Simulation summary

Compound  Space group  System  Theory  Remark  Result  measured
cuprite Cu2O  -  under an applied pressure of 10 GPa  PBEsol  without LO-TO splitting  highest optical phonon frequency at Γ 728 cm⁻¹  Cu2O (cuprite, Pn-3m) at ambient pressure: highest zone-centre phonon 605 cm⁻¹ (single crystal, infrared reflectance with Kramers-Kronig transformation)
A15 V3Sn  Pm-3n  -  PBEsol  -  mean atomic volume 14.7 Å^3/atom  volume 15.23 Å³/atom (diffraction)
wurtzite SiC  -  +3% (0001) biaxial strain  GFN1-xTB (tight binding)  -  strain energy 29.40 meV/atom; mean biaxial stress (tension positive) 13.18 GPa  -
Cu2RhAg  P3m1  on the lattice of Ru2RhAg  PBEsol  -  mean nearest-neighbour (NN) spacing 2.620 Å; avg. NN distance at the Cu site (12 neighbors) 2.674 Å  -